DFT results

LDA gives LaNdO3 (P3m1, #156) (-1.6% (0001) biaxial strain) a volume per atom of 14.7 Å³/atom.
Experiment gives O2Ti (anatase, I41/amd) an electron mass of 1 m_e (approximate). PBEsol gives rutile O2Ti (remark: doubtful) a m_e* of 0.83 m0.
r2SCAN gives CsInO6Zr2 (P4/mmm, #123) (remark: doubtful: it includes the strain energy of another functional's geometry) an E_f of -2.62 eV/atom.
Experimentally, Au3CsSe2 (P-3m1) has a volume of 29.64 Å³/atom (diffraction). MACE-MPA-0 (machine-learned potential) gives Au3CsSe2 (P-3m1, #164) a volume per atom of 34.0 Å³/atom.